DFT (r2SCAN) predicts that Ba2La2O5 in Pbam has an atomic volume of 20.2 Å³/atom.

hybrid DFT (HSE06) gives Al4SbAs3 in P-43m a calculated direct band gap of 1.36 eV and a calculated SOC-corrected band gap of 1.21 eV.

RPBE gives NiCrP(210) in Pnma (remark: on (210), next to Cr and Ni) a dissociative adsorption barrier of gas-phase N2 (RPBE) of 2.99 eV.

DFT (r2SCAN) predicts that Ba2Ag2Sn in C2/c has a bulk modulus K of 37 GPa.

DFT (r2SCAN) gives MoScB2 in Amm2 a magnetic moment of 0.00 μB/atom.

DFT (r2SCAN) gives Ba2PtSi3 in Fmmm a bulk modulus K of 66 GPa.

DFT (r2SCAN) gives Co3H in P63/mmc a crystal elongation from the Wulff construction of 1, a Wulff shape flatness of 1.43, a percentage area of the main crystallographic form in the equilibrium habit of 35.6 %, a surface energy weighted by Wulff facet area fractions of 1.92 J/m^2, a formation energy at a particle size of 5 nm of 0.182 eV per atom and a Wulff shape sphericity Ψ of 0.91.

r2SCAN+rVV10 gives cesium hexafluorobismuthate in Fm-3m a calculated electronic band gap of 4.36 eV.

DFT (r2SCAN) gives Hf3ErN4 in Pm-3m a shear modulus G of 178 GPa and a Young's modulus of 434 GPa.

DFT (r2SCAN) predicts that GaIn2P3(116) in I-4m2 has an ionization energy of 5.45 eV.

DFT (r2SCAN) gives palladium dissolved at low concentration in PdHf15Si16 in Cm (remark: with the Pd on Si) a dopant solution energy of -0.37 eV, an enthalpy of solution of the dopant at saturation of 0.86 eV, a change in supercell volume induced by a single dopant atom of 6.4 Å3 and a solute-vacancy binding energy of -0.46 eV.

optB86b-vdW predicts that mercury(II) thiocyanate in C2/m has an atomic volume of 19.6 Å³/atom. As measured, it has a volume of 20.12 Å³/atom (diffraction).